First-principles data

PBEsol predicts that AuSiAs in R3m, No. 160 ([11-20] axis strained uniaxially by +1.5%) has an average volume per atom of 22 Å³ per atom.

HSE06 gives Mo3Cu in Immm an average volume per atom of 15 Å³ per atom.

r2SCAN-L predicts that MgLaAuGe2 in I-4m2 has an average volume per atom of 21 Å³ per atom.

BLYP gives Cu2ScAlSe4 in I-42m, No. 121 (+0.5% (001) biaxial strain) an average volume per atom of 25 Å³ per atom.

r2SCAN gives AlB2-type YSi2 ([0001] axis strained uniaxially by -0.8%) an average volume per atom of 19 Å³ per atom. As measured, unstrained YSi2 (P6/mmm) has a volume of 17.71 Å³/atom (diffraction).

PBEsol predicts that NbAs2 in C2/m (-3% biaxial strain in the (100) plane) has an average volume per atom of 17 Å³ per atom. In experiments on unstrained NbAs2 (C2/m), the volume is 18.01 Å³/atom (295 K, diffraction).

PBEsol gives CsAlBiH in P3m1, No. 156 an average volume per atom of 29 Å³ per atom.

HSE06 gives Ti3Mn in Immm, No. 71 (at 1.5 gigapascals) an average volume per atom of 15 Å³ per atom.

PBEsol predicts that SrAuSn in P4/nmm, No. 129 has an average volume per atom of 28 Å³ per atom. As measured, SrAuSn (Pnma) has a volume of 25.91 Å³/atom (diffraction).

MACE-MPA-0 (machine-learned potential) gives Sc2FeRuIn2 in Amm2, No. 38 ([100] axis strained uniaxially by +1.2%) an average volume per atom of 18 Å³ per atom.

PBEsol gives purple plague (AuAl2) in Fm-3m an average volume per atom of 18 Å³ per atom. When it is measured, the volume is 18.00 Å³/atom (diffraction).

vdW-DF2 gives YHfRuAg in P4mm, No. 99 an average volume per atom of 22 Å³ per atom.

LDA gives Ni2B in I4/mcm, No. 140 (at 6 gigapascals) an average volume per atom of 8 Å³ per atom. In the lab, Ni2B (I4/mcm) at ambient pressure shows a volume of 8.82 Å³/atom (diffraction).

HISS gives K2Li4BiSb in Pmm2 an average volume per atom of 28 Å³ per atom.

rVV10 predicts that C2H3AgClN in P21/m, No. 11 (at 3 gigapascals) has an average volume per atom of 12 Å³ per atom.

PET-OMAD-S (machine-learned potential) predicts that Ba2Au in P-3m1, No. 164 has an average volume per atom of 48 Å³ per atom.

r2SCAN predicts that Ba2SiSe4 in P21/m, No. 11 has an average volume per atom of 31 Å³ per atom.

SevenNet-0 (machine-learned potential) gives Ag3In2GaTe6 in C2, No. 5 an average volume per atom of 34 Å³ per atom.

r2SCAN predicts that TaPt6Si4 in P-6m2, No. 187 has an average volume per atom of 15 Å³ per atom.

r2SCAN predicts that trigonal BaSi2 has an average volume per atom of 25 Å³ per atom. In experiments on BaSi2 (P-3m1), the volume is 25.20 Å³/atom (diffraction).

LDA gives α-Ti in P63/mmc (-2% uniaxial strain along [0001]) an average volume per atom of 16 Å³ per atom. Experimentally, unstrained Ti (P63/mmc) has a volume of 17.66 Å³/atom (diffraction).

rVV10 predicts that 3R-NbSe2 in R3m has an average volume per atom of 23 Å³ per atom. Experimentally, NbSe2 (R3m) has a volume of 21.62 Å³/atom (diffraction).

PBEsol predicts that NaDyS2 in R-3m, No. 166 has an average volume per atom of 22 Å³ per atom.

PBEsol gives Ba2V3O9 in P21, No. 4 (-1% (001) biaxial strain) an average volume per atom of 14 Å³ per atom. In the lab, unstrained Ba2V3O9 (P21) shows a volume of 14.70 Å³/atom (diffraction).

HSE06+D3(BJ) predicts that In2Ga2STe3 in Pm, No. 6 has an average volume per atom of 29 Å³ per atom.

HSE06 gives CoNiCu in Imm2, No. 44 (remark: doubtful: it relaxed to a cell whose proportions differ from the given one's by over 8%) an average volume per atom of 12 Å³ per atom.

r2SCAN predicts that Zn6Se5Te in P3m1, No. 156 has an average volume per atom of 24 Å³ per atom.

PBEsol predicts that LiRu in P-6m2, No. 187 has an average volume per atom of 13 Å³ per atom.

HSE06 predicts that Sr4PtPd in P-1, No. 2 has an average volume per atom of 40 Å³ per atom.

optPBE-vdW predicts that LaAgAs in P63/mmc, No. 194 has an average volume per atom of 24 Å³ per atom.

PBEsol gives Rb2SeCl6 in Fm-3m, No. 225 an average volume per atom of 27 Å³ per atom. In experiments on it, the volume is 27.59 Å³/atom (diffraction).

r2SCAN gives TiCu4Al in F-43m, No. 216 an average volume per atom of 13 Å³ per atom.